A (11-20) film of CdZnS2 (about 8 Å thick (on the ordered crystal's own axes), with Te for the outermost S) was studied in WC, where its E$_{vac}$ − E$_{CBM}$ equals 3.68 eV.

A (001)-oriented surface of Cu$_{2}$NiSn (space group No. 63) (thickness t = 4.3 Å) was studied in PBE (remark: doubtful), where its density of states N(E) averaged over approximately E$_{F}$ ± 0.2 eV equals 0.630 states/eV per atom.

The (11-20) surface of wurtzite MgSe (space group P63mc) (8.4 Å film) was studied in HSE06@PBE, where its calculated direct band gap equals 3.786 eV. As measured, bulk MgSe (zincblende, F-43m) has a band gap of 4.0 eV.

A two-dimensional (2D) nanosheet of 1T-TiSSe (space group No. 156) (5-layer) was studied in rVV10, where its work function equals 5.58 eV.

Within MACE-MPA-0 (machine-learned potential), protactinium diantimonide (space group No. 129) (remark: without LO-TO splitting) is found to have a maximum zone-center phonon frequency (no LO-TO splitting) of 141 cm^-1.

ditantalum nitride (space group No. 164) was studied in r²SCAN, where its density of states N(E) averaged over approximately E$_{F}$ ± 0.2 eV equals 0.382 states/eV per atom and its average Fermi velocity equals 6.617 10⁵ m/s.

FePtSi2 (space group P21) was studied in PET-OMat-S (machine-learned potential), where its wavenumber of the lowest-lying optical phonon at the Brillouin zone centre (negative if imaginary) equals 64.20 cm^-1.

A (111)-oriented surface of molybdenum (thickness t = 7.3 Å) was studied in r²SCAN, where its work function equals 4.08 eV. Measurements on it find a work function of 4.4 eV (single crystal, (111) face, thermionic emission).

Within SevenNet-0 (machine-learned potential), a neutral Si vacancy in 3C-SiC (space group F-43m) (32-atom cell, Si-rich) is found to have a formation energy of 7.82 eV.

Within PBEsol, Cd substituting for Au ($\mathrm{Cd_{Au}}$) in YAuSn (space group No. 186) (25% Cd doping) is found to have a density of states N(E) averaged over approximately E$_{F}$ ± 0.4 eV of 0.318 states/eV per atom.

Within r2SCANh, SiGeO4 (space group C2221) is found to have a calculated energy band gap of 5.84 eV.

Within LDA, LaYTa$_{2}$O$_{8}$ (space group No. 5) is found to have a lattice constant a of 6.997 Å, a b of 10.99 Å, a cell parameter along the c axis of 5.041 Å, a mass density of 8.005 g cm⁻³, an avg. NN distance r$_{NN}$ of 1.957 Å and a lattice angle β of the conventional cell of 129.8 degrees.

GeIn2Te4 (space group R-3m) was studied in LDA, where its compression modulus equals 37 GPa.

ordered Ga$_{0.5}$Al$_{0.5}$P$_{0.5}$Sb$_{0.5}$ (space group No. 17) was studied in optB86b-vdW, where its cell volume per atom equals 24.8 Å3/atom.

Neutral Ni on the Sb site ($\mathrm{Ni_{Sb}}$) in half-Heusler ScNiSb (space group No. 216) (24-atom supercell, referenced to the pure elements) was studied in r²SCAN, where its formation energy equals 3.91 eV.

Within PBE, CdNiO2 (space group R-3m) is found to have a lattice constant a of 3.171 Å and a cell parameter along the c axis of 15.65 Å.